Calculated properties

Within B2GP-PLYP-D3(BJ)//ωB97X-D3(BJ), gaseous IrCp(NH3) (name: ammine(cyclopentadienyl)iridium) (remark: the singlet is spin-contaminated, so the true gap is probably about twice this) is found to have a singlet–triplet splitting ΔE$_{ST}$ (singlet minus triplet, no ZPE) of 0.25 eV.
Within DFT-r2SCAN, an O atom (bonded to 1 Ga and 3 Zn; 3.37 Å from the defect) at interstitial H (charge +1; as a hydroxyl; nearest metals Ga at 2.4 Å, Zn at 2.5 Å, In at 2.5 Å, Zn at 2.7 Å and In at 2.7 Å) in amorphous In-Ga-Zn oxide (In:Ga:Zn = 4:2:3) (remark: not checked against measurements; a learned potential made the glass; without the cell's charged background, about 0.2 eV higher per unit of positive charge; with the core hole its sign may differ) is found to have a ΔE$_{B}$(O 1s, initial state) with respect to the pristine-film O average of 0.16 eV and an initial-state oxygen 1s core-electron binding energy minus that of the same atom without the defect of 0.03 eV.
an O vacancy near the interface of amorphous SiO2 on amorphous InGaZnO4 (model 2) (2.3 Å into the amorphous InGaZnO4 from interface 1, at a site bonded to 1 Ga + 1 In + 1 Zn) was studied in DFT-HSE06 (remark: one site in one model), where its net spin magnetic moment in charge state 0 equals 0.00 Bohr magnetons and its shortest distance between neighboring atoms across the vacancy, Ga-In, charge state 0 equals 2.63 Å.
the surface reaction Mo(H$_{2}$O)(NH)(ads) → Mo(NH)(ads) + H$_{2}$O(ads) on Mo/N-terminated β-Mo$_{2}$N(001) was studied in harmonic transition-state theory on optB88-vdW//rev-vdW-DF2 (remark: the same calculation in rev-vdW-DF2 missed its lab check on barriers), where its log10 k$_{fwd}$ (s⁻¹) at 200 °C equals 7.3, its log10 k$_{fwd}$ (s⁻¹) at 300 °C equals 8.2 and its log10 k$_{fwd}$ (s⁻¹) at 400 °C equals 8.9.
Within optB88-vdW//rev-vdW-DF2, the reaction AlCl* + H* → Al* + HCl* on Ru(0001) (remark: this method puts whole depositions too far uphill) is found to have a reaction energy with each species adsorbed separately of 2.11 eV.
silicon oxidation by aqueous H$_{2}$O$_{2}$ in the cluster approximation (Si-Si bond of SiH(SiH$_{3}$)$_{2}$-SiH$_{3}$) (3 more waters included explicitly, 1 mol dm⁻³ etchant, oxidation proceeds stepwise) was studied in PBE0-D3(BJ)/SMD//B3LYP-D4 (remark: this method missed its lab check), where its free energy of activation ΔG$_{act}$ (25 °C, max. rise from reactants or any prior minimum) equals 118.8 kJ/mol and its log10(k$_{Eyring}$/s⁻¹) per bond at 25 °C with 1 mol/L etchant equals -8.0.
Within DFT-r2SCAN, Si3N4 [P63/m] (β-Si3N4-type structure, in shear on (01-10) along [0001], other stresses relaxed) is found to have an interatomic distance of the most elongated Si-N neighbor pair at 17.5% applied shear strain of 1.765 Å, an interatomic distance of the most elongated Si-N neighbor pair at 21% applied shear strain of 1.785 Å, an interatomic distance of the most elongated Si-N neighbor pair at 23.1% applied shear strain of 1.801 Å, an interatomic distance of the most elongated Si-N neighbor pair at 23.8% applied shear strain of 1.809 Å, an interatomic distance of the most elongated Si-N neighbor pair at 24.5% applied shear strain of 1.819 Å and an interatomic distance of the most elongated Si-N neighbor pair at 24.9% applied shear strain of 1.832 Å.
Within scalar-relativistic r2SCAN, the K + I system (two neutral atoms in free space) (lowest-energy electronic solution found, head-on encounter, energy as E$_{CM}$) (remark: not checked against measurements) is found to have a distance of closest approach r$_{0}$ at E = 1 eV of 2.149 Å, a distance of closest approach r$_{0}$ at E = 3 eV of 2.045 Å, a distance of closest approach r$_{0}$ at E = 10 eV of 1.817 Å, a distance of closest approach r$_{0}$ at E = 30 eV of 1.511 Å, a distance of closest approach r$_{0}$ at E = 100 eV of 1.170 Å and a distance of closest approach r$_{0}$ at E = 300 eV of 0.869 Å.
OH-terminated a-HfO$_{2}$ (6.7 OH/nm² before exposure) after taking up 5.0 HF/nm² (lateral cell area of 1.20 nm²) was studied in r2SCAN+rVV10 (remark: a rebuilt layer, which a real surface needn't reach; one patch of a glass that a learned potential made), where its broken back-bond count per simulation cell equals 6.
interstitial H near the interface of nitrided SiO2 on the polar faces of 4H-SiC (1.2 Å into the amorphous SiO2 from interface 2, the C face, (000-1), of 4H-SiC against nitrided SiO2, bonded to 1 N at charge +1, bonded to 1 O at charge -1) was studied in DFT-HSE06 (remark: one site in one model; a metastable level; the H stays a proton, with its electrons on the stack's own atoms; its depth differs with its charge; this method missed its lab check), where its E$_{t}$ − E$_{v}$ (+1/0), 4H-SiC equals 2.40 eV, its depth of the +1/0 charge transition level below the conduction band edge of 4H-SiC equals 0.73 eV, its thermodynamic charge-state transition energy (+1/0) measured from the valence band top of amorphous SiO$_{2}$ equals 4.68 eV and its energy from the +1/0 transition level up to the amorphous SiO$_{2}$ CBM equals 2.79 eV.
Within DFT-r2SCAN, an O atom (bonded to 4 In at 2.14 to 2.22 Å) in non-crystalline In–Ga–Zn oxide with [In]:[Ga]:[Zn] = 10:1:1 (defect-free, melt-quenched sample 3) (remark: such values missed their lab check; a learned potential made the glass; the sign means little, as η is near 1) is found to have a ¹⁷O NMR quadrupolar coupling parameter C_Q of -1.61 MHz and an asymmetry parameter η of the electric field gradient tensor of 0.91.
The O atom (of those within 4 Å) whose 1s level changes most at an O vacancy (charge 0) in amorphous In-Ga oxide (In:Ga = 1:1) was studied in r2SCAN ΔSCF (remark: not checked against measurements; a learned potential made the glass; some sites may ionize in a larger cell; some sites aren't minima in HSE06; some sites include a lasting rearrangement of the glass), where its O 1s core-level shift (CLS) averaged over 16 sites and referenced to the mean O binding energy in the defect-free film equals -0.15 eV, its O 1s BE shift vs. the defect-free film's O mean (lowest of 16 sites) equals -0.88 eV, its maximum ΔE$_{B}$(O 1s) over 16 sites, referenced to the mean for O in the defect-free film equals 1.20 eV and its 1-sigma scatter of the oxygen 1s core-electron binding energy shift (ΔCEBE) across 16 sites equals 0.49 eV.
Within HSE06 on r2SCAN geometries, an O atom (bonded to 2 Ga and 1 Zn; 3.53 Å from the defect) at an O vacancy (charge +2; the missing O was bonded to 2 In and 2 Zn; nearest metals Zn at 2.2 Å, Zn at 2.7 Å, In at 2.9 Å, Ga at 3.1 Å and Ga at 3.1 Å) in non-crystalline In–Ga–Zn oxide with [In]:[Ga]:[Zn] = 3:1:1 (remark: such values missed their lab check; a learned potential made the glass) is found to have a ¹⁷O NMR quadrupolar coupling parameter C_Q of 5.10 MHz.
In experiments on Mo (Im-3m), the mean surface energy is 3 J/m². The (750) surface of Mo [Im-3m] (unreconstructed, vicinal to (110)) was studied in RPBE on rescaled PBEsol geometries (remark: not checked against measurements), where its E$_{surf}$ equals 2.8 J/m2.
Within ωB97M(2)//ωB97M-V, the gas-phase reaction SnCl2 + H2O → SnCl(OH) + HCl (remark: not checked against measurements; the saddle lies below the separated products; the barrier from the reactants' complex may be much higher) is found to have a one-step barrier height in enthalpy at 298 K with respect to the free reactants of 23.5 kJ/mol.
Within r2SCAN+rVV10, (Al + Sb)-doped rutile TiO$_{2}$ (8-f.u. cell, Ti sites substituted with 2 Al and 2 Sb) (lowest arrangement found, stress-free, space group Cmmm) (remark: not checked against measurements) is found to have a largest deviation of O from its ideal lattice site of 0.05 Å.
The reaction [C2H3O2]* + Ru(tmm)(CO)3 → [C2H3O2]Ru(tmm)(CO)2* + CO (Ru(tmm)(CO)3 = tricarbonyl(trimethylenemethane)ruthenium) at a full inhibitor layer of acetic acid (bound by AcOH + OH* → C2H3O2* + H2O; 5.4 per nm²) on a-Al$_{2}$O$_{3}$ slab with 7.2 surface OH per nm² (lateral cell area: 1.11 nm²) was studied in r2SCAN+rVV10 (remark: an unconfirmed saddle; one patch of a glass that a learned potential made; the reference layer relaxed to a lower form; the slab has a lower form), where its atoms-in-molecules (AIM) charge of the reacting O atom at the transition state equals -1.25 e, its atoms-in-molecules (AIM) charge of the reacting Ru atom at the transition state equals 0.89 e and its atoms-in-molecules (AIM) charge of the reacting C atom at the transition state equals 1.16 e.
Within DFT-r2SCAN, an O atom (bonded to 3 In and 1 Zn; to 2 In and 2 Zn without the defect; 2.06 Å from the defect) at an O vacancy holding one H (charge -1; as H on metal; the missing O was bonded to 1 In, 1 Ga and 1 Zn; nearest metals Ga at 1.6 Å, In at 2.2 Å, Zn at 2.9 Å, In at 3.3 Å and In at 3.5 Å) in non-crystalline In–Ga–Zn oxide with [In]:[Ga]:[Zn] = 5:1:6 (remark: such values missed their lab check; a learned potential made the glass; it may ionize in a larger cell; metals trap two of the electrons, and in HSE06 such forms are almost never as stable as charge +1) is found to have a ¹⁷O NMR quadrupolar coupling parameter C_Q of -1.60 MHz and an asymmetry parameter η of the electric field gradient tensor of 0.39.
The reaction MoCl5 → MoCl4* + Cl* at a full inhibitor layer of bis(dimethylamino)dimethylsilane (bound by SiMe2(NMe2)2 → SiC4H12N* + C2H6N*; 1.1 per nm²) on clean TiN(100) (1.78 nm² surface unit cell, gas-phase pressure of 10 Pa) was studied in transition-state theory on rev-vdW-DF2//r2SCAN+rVV10 (remark: not checked against measurements; from a constrained structure, not a true saddle; other bonds change too; the product can fall back, so it assumes a further step that takes 1 s; with estimated vibrations), where its log10 of the net rate per site in s⁻¹ at 250 °C, ignoring competing reactions equals 2.0, its log10 of the net rate per site in s⁻¹ at 400 °C, ignoring competing reactions equals 1.7 and its log10 of the net rate per site in s⁻¹ at 550 °C, ignoring competing reactions equals 1.5.
Within r2SCAN molecular dynamics, one impact of a neutral 35 eV Ar atom on clean W(110) surface (normal impact on a slab at 0 K, aimed 0.1 Å away from the topmost W, with a top W atom 0.10 Å off the incident axis and another W, 2.1 Å deep, 1.48 Å off it, signed depth from the topmost host atom, negative outward) (remark: one trajectory, not a mean) is found to have a kinetic energy of the substrate at t = 33 fs of 16.57 eV, a kinetic energy of the substrate at t = 40.4 fs of 14.79 eV, a kinetic energy of the substrate at t = 47.6 fs of 11.11 eV, a kinetic energy of the substrate at t = 54.7 fs of 8.57 eV, a kinetic energy of the substrate at t = 99.4 fs of 5.73 eV and a kinetic energy of the substrate at t = 309.4 fs of 6.37 eV.
cyclo[CH(SiH)CHCHCHCH]* → C5H5* + SiH* on the Si-terminated IrSi(011) surface (b < a < c) was studied in RPBE//rev-vdW-DF2 (remark: the saddle has no imaginary mode on a rigid slab), where its forward barrier E$_{a}$,fwd, referenced to the adsorbed reactant equals 0.41 eV.
The reaction Si-N + H2O → Si-OH + H-N of one molecule with one Si-N bond in Hf$_{2}$Si$_{2}$O$_{5}$N$_{2}$ (amorphous) (cleavage of one typical 1.7 Å bond between the attacked Si (bonded to 2 O, 2 N) and N (bonded to 3 Si, at 122° and 123° to the cleaved bond)) was studied in rev-vdW-DF2 on r2SCAN+rVV10 geometries (remark: the same calculation in r2SCAN+rVV10 missed its lab check on reaction energies; a learned potential made the glass; other bonds change too; the search is unsure in glasses with a metal; the attacked bond doesn't fully break), where its net reaction energy E$_{rxn}$ (reference: molecule in vacuum and empty glass matrix, negative values favorable) equals 0.31 eV.
The reaction HfCp(NMe2)3 → Hf(C5H5)(NMe2)2* + NMe2* (HfCp(NMe2)3 = (cyclopentadienyl)tris(dimethylamido)hafnium) at a full inhibitor layer of pyridine (bound by pyridine → C5H4N* + ½ H2; 4.7 per nm²) on clean Cu(111) surface (1.48 nm² surface unit cell, gas-phase pressure of 10 Pa) was studied in transition-state theory on optB88-vdW//r2SCAN+rVV10 (remark: not checked against measurements; a surface atom is drawn up, over an unknown barrier; from a constrained structure, not a true saddle; the final products' energy is unknown; with estimated vibrations), where its log10 of the net rate per site in s⁻¹ at 150 °C, ignoring competing reactions equals -36.3, its log10 of the net rate per site in s⁻¹ at 250 °C, ignoring competing reactions equals -30.4 and its log10 of the net rate per site in s⁻¹ at 350 °C, ignoring competing reactions equals -26.4.
polar orthorhombic (Pca21) ZrO2 ((001) film at -3% biaxial strain, single domain, axis 1 the long one and 3 along the polarization as counted from fluorite) was studied in DFT-r2SCAN (remark: not checked against measurements), where its piezoelectric constant e$_{31}$ equals -0.72 C m⁻², its piezoelectric constant e$_{32}$ equals -2.09 C m⁻², its piezoelectric constant e$_{15}$ equals -0.01 C m⁻² and its piezoelectric constant e$_{24}$ equals 0.91 C m⁻².